- ZrCu2Ga (No. 194): hybrid DFT (HSE06) (remark: doubtful: it includes the strain energy of another functional's geometry) formation energy -0.35 eV/atom
- Ir3Al (No. 140): LAK density of states within about 0.2 eV of the Fermi level 0.655 states/eV per atom
- Ca2CdO3 (No. 71): DFT (PBEsol) hole mass (harmonic mean over directions) 1.095 m_e, shear modulus (Hill average) 66.16 GPa, Young's modulus (Hill average) 168.4 GPa, Poisson's ratio (Hill average) 0.272, longitudinal speed of sound in a polycrystal 6.493 km/s
- Mo2Ag2CuAl3 (No. 99): hybrid DFT (HSE06) calculated band gap 0.00 eV
- Cd6SSe4Te (No. 8), at 4.5 GPa: DFT (r2SCAN) density of states within about 0.4 eV of the Fermi level 0.143 states/eV per atom
- ScTaNb (No. 156): DFT (PBEsol) elastic constant C13 85.58 GPa, elastic constant C33 216.1 GPa, elastic constant C44 40.59 GPa, Poisson's ratio (Hill average) 0.346, longitudinal speed of sound in a polycrystal 4.525 km/s, transverse speed of sound in a polycrystal 2.197 km/s
- WPt4S7Se3 (No. 156): rev-vdW-DF2 volume 19.2 Å³/atom
- PbZrO3 (No. 148): DFT (r2SCAN) lattice constant a 5.561 Å, lattice constant c 19.32 Å, density 6.672 g/cm³, mean distance to the nearest neighbour 2.134 Å, shortest distance from Zr to its first shell of neighbours 2.096 Å, longest distance from Zr to its first shell of neighbours 2.114 Å [expt.: PbZrO3 (Pbam): density = 8.3 g/cm³]
- AlPbSb (No. 164): hybrid DFT (HSE06) density of states within about 0.2 eV of the Fermi level 0.130 states/eV per atom
- Fe6CoPt2Mn (No. 99): DFT (r2SCAN) density of states within about 0.2 eV of the Fermi level 0.578 states/eV per atom, spin polarisation near the Fermi level -8.44 %, largest spin moment on one atom 3.251 μB
- BaYBi (No. 139): PET-MAD-S 1.6 (machine-learned potential) lowest optical phonon at the zone centre (negative if imaginary) 45.84 cm⁻¹
- CdZn2STe2 (No. 21): DFT (PBEsol) volume 23.9 Å³/atom
- Rh5Co (No. 123), -3% uniaxial strain along [001]: MACE-MPA-0 (machine-learned potential) volume 13.6 Å³/atom
- MnPd4Cu3Ni (No. 42), at 6 GPa: DFT-LDA magnetic moment 0.49 μB/atom
- ZrP2O6F2 (No. 164): r2SCAN+D3(BJ) formation energy -3.01 eV/atom
- MnPd3PtNi3 (No. 115): PET-OMat-S (machine-learned potential) volume 13.5 Å³/atom
- SiMnSe4 (No. 12): DFT (PBEsol) (remark: doubtful: it includes the strain energy of another functional's geometry) formation energy -0.43 eV/atom
- Rb2MoWCl12 (R-3m), +1.5% biaxial strain in the (0001) plane: PET-OMat-S (machine-learned potential) energy relative to the unstrained cell 0.423 meV/atom, mean in-plane stress, positive in tension 0.135 GPa
- RbMg4Sb3 (No. 123): hybrid DFT (HSE06) volume 31.4 Å³/atom
- Ta3V2Mo4 (No. 164): DFT (r2SCAN) density 12.02 g/cm³, mean distance to the nearest neighbour 2.686 Å, lattice constant a 4.476 Å, lattice constant c 8.194 Å, mean distance from the V site to its 14 nearest neighbours 2.916 Å
- ordered V3Al0.5Ga0.5 (No. 115), -0.5% biaxial strain in the (001) plane: DFT (PBEsol) volume 13.3 Å³/atom
- RuO4 (No. 15), at 1 GPa: HSE06+D3 (remark: doubtful) hole mass (harmonic mean over directions) 4.293 m_e
- Pb2SeTe (P3m1): DFT (r2SCAN) formation energy -0.44 eV/atom
- Ga3Al2N2Sb3 (Cm), on the lattice of Ga3Al2N2As3: DFT (r2SCAN) density of states within about 0.2 eV of the Fermi level 0.084 states/eV per atom
- Zr2AlO (P63/mmc): DFT (PBEsol) density of states within about 0.2 eV of the Fermi level 0.652 states/eV per atom, shear modulus (Hill average) 78.66 GPa, Young's modulus (Hill average) 200.7 GPa, elastic constant C11 235.2 GPa, elastic constant C12 76.34 GPa, elastic constant C13 122.7 GPa
- CsPo (No. 55): DFT (PBEsol) bulk modulus 14 GPa
- CaInF6 (No. 225): MACE-MPA-0 (machine-learned potential) volume 22.2 Å³/atom
- LaNiSn2 (No. 63), -0.8% biaxial strain in the (001) plane: DFT (r2SCAN) density of states within about 0.2 eV of the Fermi level 0.451 states/eV per atom, energy relative to the unstrained cell 1.463 meV/atom, mean in-plane stress, positive in tension -1.192 GPa
- PdPtTe4 (No. 29): revTPSS (remark: doubtful: it includes the strain energy of another functional's geometry) formation energy -0.25 eV/atom
- Ni3Tl2SeS (No. 160), on the lattice of Pd3Tl2SeS: DFT-LDA density of states within about 0.2 eV of the Fermi level 0.870 states/eV per atom
- Mg3HgZnS5 (No. 160), +1.5% biaxial strain in the (11-20) plane: hybrid DFT (HSE06) volume 23.1 Å³/atom
- ferberite (FeWO4) (No. 13): DFT (r2SCAN) volume 11.0 Å³/atom [expt.: volume = 11.31 Å³/atom (diffraction)]